{"compound": "ordered Ge0.875Si0.125", "space_group": "Amm2, No. 38", "system": "strained +2.25% in shear between [001] and [100]", "method": "Tersoff (force field)", "min. optical phonon freq. at Γ (imag. as negative) [1/cm]": 109.1}
{"compound": "orthorhombic ZnSiN2", "space_group": "Pna21", "system": "+1.5% uniaxial strain along [100], other dimensions held", "method": "HSE06@PBE", "theoretical lowest direct band-gap energy E_dir [eV]": 5.127}
{"compound": "monoclinic LiYO2", "space_group": "P2_1/c, No. 14", "system": "biaxially strained by +1.2% in the (001) plane", "method": "vdW-DF-cx", "remark": "doubtful", "hole effective mass (harmonic mean over directions) [m_e]": 1.482}
{"compound": "PbSnO2", "space_group": "P4mm, No. 99", "system": "uniaxial strain ∥ [001]: +2%, transverse dimensions constant", "method": "PBE+D3", "theoretical lowest direct band-gap energy E_dir [eV]": 1.982}
{"compound": "YSc4AlN6", "space_group": "P4mm, No. 99", "system": "biaxially strained by -2% in the (001) plane", "method": "MACE-MPA-0 (machine-learned potential)", "strain energy [meV/atom]": 7.445, "average of the two in-plane principal stresses (tension taken as positive) [GPa]": -5.961}
{"compound": "Heusler TiFe2Sn", "space_group": "Fm-3m, No. 225", "system": "biaxially strained by -1% in the (001) plane", "method": "CHGNet 0.3.0 (machine-learned potential)", "strain energy [meV/atom]": 0.943, "average of the two in-plane principal stresses (tension taken as positive) [GPa]": -0.897}
{"compound": "Ba2ScTaO6", "space_group": "P4/mmm, No. 123", "system": "uniaxial strain ∥ [100]: +1.5%, transverse dimensions constant", "method": "GGA-PBEsol", "remark": "doubtful", "ε∞ (isotropic average)": 5.160, "mean long-wavelength refractive index": 2.272}
{"compound": "ordered Hf0.5Zr0.25Ti0.25Si", "space_group": "Pm, No. 6", "method": "r²SCAN", "cell parameter a [Å]": 5.198, "unit-cell parameter b [Å]": 3.740, "lattice constant c [Å]": 6.830, "density ρ [g cm⁻³]": 7.609, "mean nearest-neighbour distance [Å]": 2.557, "β (conventional cell) [°]": 90.54}
{"compound": "Sr2PdO3", "space_group": "Immm, No. 71", "system": "biaxially strained by +1.5% in the (100) plane", "method": "GGA-PBE", "longest O–neighbour distance in the first coordination sphere [Å]": 2.081, "lattice strain perpendicular to the (100) planes [%]": -0.907}
{"compound": "Sr2MgB2O6", "space_group": "C2/m", "system": "-1.5% biaxial strain in the (010) plane", "method": "GGA-PBE", "strain energy [meV/atom]": 3.799, "average of the two in-plane principal stresses (tension taken as positive) [GPa]": -3.236}
{"compound": "WSTe", "space_group": "R3m, No. 160", "system": "external pressure of 2 GPa", "method": "GW (G0W0 from PBEsol)", "theoretical lowest direct band-gap energy E_dir [eV]": 1.706}
{"compound": "ordered Nb4NiSn0.5Si0.5", "space_group": "P422, No. 89", "method": "PET-MAD-S 1.6 (machine-learned potential)", "volume per atom [Å³ per atom]": 17}
{"compound": "ordered Ge0.5Sn0.5TiO3", "space_group": "Fm-3m, No. 225", "method": "r²SCAN", "remark": "doubtful", "me* [m_e]": 0.66}
{"compound": "delta-tungsten carbide", "system": "biaxially strained by -1% in the (0001) plane", "method": "GGA-PBE", "volume per atom [Å³ per atom]": 10, "expt.": "unstrained WC (P-6m2): volume 10.32 Å³/atom (diffraction)"}
{"compound": "ScPbSe2I", "space_group": "I-4m2", "method": "AM05", "me* [m_e]": 0.25}
{"compound": "K4ZnAsP", "space_group": "R3m", "system": "+3% uniaxial strain along [11-20]", "method": "GGA-PBE", "me* [m_e]": 0.26}
{"compound": "cubic lead hafnate", "space_group": "Pm-3m, No. 221", "method": "GGA-PBEsol", "volume per atom [Å³ per atom]": 14, "expt.": "PbHfO3 (Pbam): volume 14.10 Å³/atom (100 K, diffraction)"}
{"compound": "Nb4CN3", "space_group": "Pm-3m", "method": "GGA-PBEsol", "density ρ [g cm⁻³]": 8.325, "mean nearest-neighbour distance [Å]": 2.198, "cell parameter a [Å]": 4.395, "Nb-site bond length averaged over the 6 nearest neighbours [Å]": 2.198}
{"compound": "CsH2PO4", "space_group": "P21", "method": "r²SCAN", "remark": "without LO-TO splitting", "highest-frequency Γ mode without LO–TO splitting [1/cm]": 2955, "expt.": "highest zone-centre phonon 2680 cm⁻¹ (80 K, Raman)"}
{"compound": "NiCoN2Cl2", "space_group": "Amm2, No. 38", "system": "lattice parameters set to NiZnN2Cl2 values", "method": "rev-vdW-DF2", "electronic DOS in a window of about ±0.2 eV centered on the Fermi energy [states/eV per atom]": 0.578, "spin polarization around the Fermi energy [%]": -0.44, "maximum local spin moment [μ_B]": 0.482}
{"compound": "stannite Cu2HgSnSe4", "space_group": "I-42m", "system": "+4.5% uniaxial strain along [001]", "method": "GGA-PBEsol", "strain energy [meV/atom]": 5.148}
{"compound": "TiW2NbO8", "space_group": "Pmmm, No. 47", "system": "lattice parameters set to TiV2NbO8 values", "method": "GGA-PBE", "theoretical bandgap [eV]": 0.0}
{"compound": "Fe3PtNi4", "space_group": "R-3m", "method": "MACE-MPA-0 (machine-learned potential)", "remark": "without LO-TO splitting", "highest-frequency Γ mode without LO–TO splitting [1/cm]": 268}
{"compound": "ordered Mg0.5Zn0.5O", "space_group": "R3m, No. 160", "system": "biaxially strained by +1.2% in the (0001) plane", "method": "PET-OMat-S (machine-learned potential)", "volume per atom [Å³ per atom]": 13}
{"compound": "tetragonal potassium hexachlorostannate(IV)", "system": "uniaxial strain ∥ [001]: +3%, transverse dimensions constant", "method": "r²SCAN", "me* [m_e]": 0.69}
{"compound": "Fe2PtPdNi8", "space_group": "Pm, No. 6", "method": "EAM (force field)", "K0 [GPa]": 173}
{"compound": "AgVO3 (silver metavanadate)", "space_group": "Fd-3m, No. 227", "system": "lattice parameters set to AgTaO3 values", "method": "r²SCAN", "me* [m_e]": 0.52}
{"compound": "Sb2S3 (antimony sulfide)", "space_group": "Pnma, No. 62", "system": "uniaxial [010] strain of -1.5%", "method": "PBE+D3(BJ)", "min. optical phonon freq. at Γ (imag. as negative) [1/cm]": 28.31}
{"compound": "YSc2Ga2N5", "space_group": "I4mm, No. 107", "method": "vdW-DF-C09", "formation energy [eV atom⁻¹]": -1.5}
{"compound": "ordered AlSe0.25S0.75", "space_group": "P3m1, No. 156", "method": "DFT-LDA", "formation energy [eV atom⁻¹]": -0.9}
{"compound": "Bi2SSeTe", "space_group": "R3m, No. 160", "system": "biaxially strained by +1% in the (0001) plane", "method": "PBE+D3(BJ)", "cell parameter a [Å]": 4.213, "lattice constant c [Å]": 28.34, "density ρ [g cm⁻³]": 7.510, "mean nearest-neighbour distance [Å]": 2.956, "d_min(S–first shell) [Å]": 2.973, "longest S–neighbour distance in the first coordination sphere [Å]": 3.012}
{"compound": "BeTe3", "space_group": "P-421m", "method": "GGA-PBE", "volume per atom [Å³ per atom]": 32}